Calculated properties

Within DFT-LDA, a neutral Zn-site vacancy (site 1 of 3) in 9R-SZn (R3m) (24-atom cell, S-rich) is found to have a ΔEf of 2.14 eV.

Within DFT (PBEsol), ordered Sn₀.₂₅Si₀.₇₅O₂ (C2) is found to have an average electronic part of the relative permittivity of 2.542 and a static refractive index n(0) averaged over directions of 1.594.

Within DFT (PBEsol), the (11-20) surface of TlAlSSe (R3m) (5.5 Å film) is found to have an ionization potential (IP) of 5.45 eV.

Within DFT (PBE), the (11-20) surface of Zn2STe (R3m) (8.1 Å film) is found to have a calculated Eg^dir of 1.987 eV.

Within LDA (VWN), a two-dimensional structure of 3R-MoS₂ (R3m) (2 layers) is found to have a harmonic mean of the directional hole effective masses of 0.979 m₀.

A two-dimensional structure of S₄SnV (P2/m) (1 layer) was studied in DFT-LDA, where its work function φ equals 6.05 eV.

Experimentally, Se2Zr (P-3m1) has a smallest direct gap of 1.61 eV. Se₂Zr (P2₁/c) was studied in HSE06 hybrid DFT, where its calculated Eg^dir equals 1.272 eV.

Within PW91, Si replacing Sb in a sheet of BiSbSeTe₂ (1 in 4) (remark: doubtful: the moment doesn't fit the electron count, so bands are partly filled on this k-mesh) is found to have a total magnetic moment per cell of 0.778 μ_B and a maximum spin magnetic moment on a single atom of 0.134 μ_B.

The (100) surface of Co2NiSi6 (Immm) (7.6 Å film) was studied in DFT (PBE), where its work function φ equals 4.99 eV.

The (101̄0) face of CHf₃N₂ (P6₃22) (14.2 Å film) was studied in DFT (PBEsol), where its electronic density of states near the Fermi level (within about 0.2 eV) equals 0.425 states/eV per atom.

La replacing K in Hg₂K (Imma) (1 in 8) was studied in PET-OMAD-S (machine-learned potential), where its ΔE_sub equals -0.32 eV.

A two-dimensional structure of AsO₄P (Pnma) (2 layers) was studied in DFT-LDA, where its ionization potential (IP) equals 9.00 eV.

Within optB88-vdW, a two-dimensional structure of Sb₂TiZn (R3m) (3 layers) (remark: doubtful: so small a gap may close between the k-points) is found to have a calculated band gap of 0.05 eV.

Within DFT (PBEsol), the (010) face of O₅Ta₂ (Cmmm) (6.4 Å film) (remark: doubtful: it includes the strain energy of another functional's geometry) is found to have a γ_surf of 0.74 J/m².

The (110) face of orthorhombic CrO₄V (13.8 Å film) was studied in DFT (PBE), where its ionization potential (IP) equals 4.62 eV.

Within RPBE, the (110) face of Ca₄O₅Zn (I4/m) (10.6 Å film) (remark: doubtful) is found to have a calculated band gap of 2.73 eV.

In the lab, undoped GaP (F-43m) shows a band gap of 2.26 eV (approximate). Within DFT (PBEsol), Sn replacing Ga in GaP (I4̄m2) (under +2.4% of biaxial strain in the (001) plane, 25% Sn) is found to have a calculated largest eigenvalue gap in the neighborhood of the Fermi level of 0.960 eV and a calculated occupied-unoccupied gap of 0.000 eV.

Within DFT (PBE), the (0001) face of corundum-type Ga₂O₃ (4.5 Å film) is found to have an ionization potential (IP) of 6.18 eV.

GeO₇Sc₂Si (Cm) was studied in MACE-MPA-0+D3(BJ) (machine-learned potential), where its bulk elastic modulus equals 148 GPa.

A neutral In-on-Ga antisite defect (site 2 of 3) in Al₂Ga₃InN₆ (P3m1) (36-atom cell, from the pure elements) was studied in WC (remark: doubtful: it includes the strain energy of another functional's geometry), where its ΔEf equals 1.40 eV.

spinel CdCr₂S₄ (Fd3̄m) was studied in PET-OMat-S (machine-learned potential), where its Hill shear modulus equals 24.12 GPa, its VRH-averaged elastic modulus E equals 65.56 GPa, its elastic stiffness c11 equals 97.03 GPa, its elastic stiffness c12 equals 67.56 GPa, its elastic stiffness c44 equals 33.57 GPa and its νH equals 0.359.

The (11-20) surface of In2GaAlN4 (P3m1) (6.7 Å film) was studied in SevenNet-0 (machine-learned potential), where its γ_surf equals 1.16 J/m².

The (010) face of Cd₂SeTe₂Zn (Imm2) (8.8 Å film) was studied in PBE0@PBE, where its calculated band gap equals 2.58 eV.

The (112̄0) face of ordered Na₁.₅Li₁.₅Sb (P3m1) (7.6 Å film) was studied in HSE06@PBE, where its electron affinity (EA) equals 2.50 eV.

Within DFT (PBEsol), a neutral Ga-site vacancy in BGaNSb (P3m1) (36-atom cell) is found to have an average outward breathing displacement of the defect's nearest neighbours of 0.412 Å and a maximum host-atom displacement of 0.415 Å.

AsGaInN (Pmc2₁) was studied in PET-OMat-S (machine-learned potential), where its volume equals 19.3 Å3/atom.

Within PET-MAD-S 1.6 (machine-learned potential), the (001) surface of scheelite-type NaO4I (I41/a) (11.7 Å film) is found to have a γ_surf of 0.26 J/m².

Within WC, AlIn₅P₆ (Pmm2) is found to have a calculated band gap of 0.77 eV.

Within DFT-LDA, CdSn3O4 (Amm2) is found to have a volume of 16.4 Å3/atom.

Within DFT (PBEsol), the (110) face of NbP (I4₁md) (5.9 Å film) is found to have a work function φ of 3.88 eV.

The (101̄0) face of Mo₂Ni₃P (P6₃/mmc) (8.1 Å film) was studied in DFT (PBEsol), where its γ_surf equals 2.86 J/m².

The (112̄0) face of ordered CeP₀.₅As₀.₅ (R3̄m) (4.1 Å film) was studied in DFT (PBEsol), where its mean nearest-neighbour (NN) spacing equals 2.726 Å, its extent of the slab's atomic coordinates along the surface normal equals 2.117 Å and its min. internuclear distance equals 2.697 Å.